When ordered GaP₀.₂As₀.₈ (No. 82) is calculated with LDA, the energy of formation is -0.34 eV per atom.
When GeReS2Se2 (P3m1) is calculated with LDA, the density of states within about 0.2 eV of the Fermi level is 0.693 states/eV per atom, the spin polarisation near the Fermi level is 35.90 % and the largest spin moment on one atom is 0.497 μB.
In the lab, MgAg (Pm-3m) shows a volume of 16.85 Å³/atom (diffraction). When B2 MgAg (Pm-3m) is calculated with r2SCAN, the volume is 18.0 Å³ per atom.
When Ta₂GaScO₈ (No. 44) (under an applied pressure of 10 GPa) is calculated with LAK, the computed smallest direct gap is 3.272 eV.
When PdHfSi (No. 62) (under an applied pressure of 5 GPa) is calculated with PET-MAD-S 1.6+D3(BJ) (machine-learned potential) (remark: without LO-TO splitting), the top optical phonon is 388 cm⁻¹.
We ran SCAN on GePb₃ (No. 115) and found that its density of states within about 0.2 eV of the Fermi level is 0.284 states/eV per atom.
We ran PBEsol on Al₂Cr₃TiC₂ (No. 156) (uniaxial [11-20] strain of +2%) and found that its density of states within about 0.2 eV of the Fermi level is 0.605 states/eV per atom, its energy relative to the unstrained cell is 4.246 meV/atom and its uniaxial stress, positive in tension is 5.959 GPa.
We ran MACE-MPA-0 (machine-learned potential) on Mg₃Si₂GeN₆ (No. 157) and found that its bulk modulus is 128 GPa.
We ran HSE06 on a 2D slab of GeBi₂Te₄ (isotropic in-plane strain of +1%) (remark: doubtful) and found that its electron affinity is 4.40 eV.
We ran rVV10 on Fe₂OSe (No. 123) (remark: not the ground state) and found that its density is 6.106 g/cm³, its mean distance to the nearest neighbour is 2.136 Å, its lattice constant a is 3.905 Å, its lattice constant c is 3.685 Å and its mean distance from the O site to its 4 nearest neighbours is 1.953 Å.
When TiZrPb₂O₆ (No. 123) is calculated with PBEsol (remark: doubtful), the mean electron mass is 0.75 electron masses.
We ran PBE+U on Al₂Co₂O₅ (No. 194) and found that its energy of formation is -2.39 eV per atom.
When Ca4AlGa3Si4H4 (P3m1) is calculated with PBEsol, the volume is 16.5 Å³ per atom.
When hexagonal close-packed Ni (uniaxial [1-100] strain of +0.8%) is calculated with PBEsol (remark: without LO-TO splitting), the top optical phonon is 306 cm⁻¹.
We ran PBEsol on Cr₂Nb₂CN (No. 99) (uniaxial [100] strain of +1.5%) and found that its lattice constant c is 7.193 Å, its density is 7.830 g/cm³, its mean distance to the nearest neighbour is 2.040 Å, its shortest distance from N to its first shell of neighbours is 1.967 Å, its longest distance from N to its first shell of neighbours is 2.243 Å and its mean transverse strain is -0.408 %.
We ran r2SCAN+rVV10 on a 2D slab of ordered GeSe₀.₅Te₀.₅ (isotropic in-plane strain of +1.5%) and found that its computed band gap is 0.88 eV.
When ordered Si₁.₅Ge₀.₅C (No. 156) is calculated with PET-OMat-S (machine-learned potential), the volume is 13.2 Å³ per atom.
When ZnCdTe2 (P-4m2) (at 4.5 GPa) is calculated with HSE06@PBE, the computed smallest direct gap is 1.928 eV.
In the lab, CsF (Fm-3m) shows a band gap of 9.9 eV. When rock-salt CsF (Fm-3m) is calculated with GW (G0W0@PBE), the computed band gap is 8.32 eV.
When Na₂F (No. 164) is calculated with LDA (VWN), the computed band gap is 0.00 eV.
We ran PBEsol on L21 SnFe₂Ti (-1.5% (001) biaxial strain) and found that its density is 8.902 g/cm³, its mean distance to the nearest neighbour is 2.564 Å, its shortest distance from Sn to its first shell of neighbours is 2.564 Å, its longest distance from Sn to its first shell of neighbours is 2.564 Å and its strain normal to the (001) plane is 1.153 %.
When Ga₅P₂As₂Sb (No. 8) (-4.5% (001) biaxial strain, out-of-plane dimension fixed) is calculated with MACE-MPA-0 (machine-learned potential), the energy relative to the unstrained cell is 50.71 meV/atom and the mean in-plane stress, positive in tension is -8.460 GPa.
We ran PET-OMAD-S (machine-learned potential) on PbGeSTe (No. 59) (remark: without LO-TO splitting) and found that its top optical phonon is 172 cm⁻¹.
We ran LDA on CoNiGeSi (P4mm) (+1.5% biaxial strain in the (100) plane) and found that its computed band gap is 0.00 eV.